crystal, space group, functional, remark, result, experiment
Rb2HgSnTe4, I-42m, HSE06 hybrid DFT, -, calculated least direct gap 1.68 eV; calculated band gap with spin-orbit coupling 1.08 eV, -
RbBiO2, "C2/c, no. 15", HSE06 hybrid DFT, -, calculated least direct gap 3.05 eV, -
ErMoB4, "Pbam, no. 55", HSE06 hybrid DFT, 4f levels left out, calculated least direct gap 0.65 eV; calculated band gap with spin-orbit coupling 0.53 eV, -
(NH4)2Cu(C2O4)2, "P2_1/c, no. 14", HSE06 hybrid DFT, -, calculated least direct gap 4.55 eV, -
SrCa2Sb2, "P-3m1, no. 164", HSE06 hybrid DFT, -, calculated least direct gap 2.42 eV; calculated band gap with spin-orbit coupling 1.65 eV, -
HAsO3, P21/c, HSE06 hybrid DFT, -, calculated least direct gap 5.85 eV, -
manganese orthoarsenate (Mn3(AsO4)2), "P2_1/c, no. 14", r2SCAN+U, -, calculated least direct gap 2.46 eV, -
MgSb2O6, Pbcn, HSE06 hybrid DFT, -, calculated least direct gap 2.64 eV; density 5.96 g/cm³; energy above competing phases 108 meV/atom, "MgSb2O6 (P42/mnm): optical gap = 4.3 eV (powder, optical); MgSb2O6 (bystromite, P42/mnm): density = 5.7 g/cm³"